Computed values

AlGa<sub>2</sub>N<sub>3</sub> (#156) (pressure: 9 GPa) was studied in HSE06@PBE, where its calculated band gap equals 4.03 eV. Measurements on AlGa2N3 (alloy, P63mc) find a band gap of 4.09 eV (film, photoluminescence peak).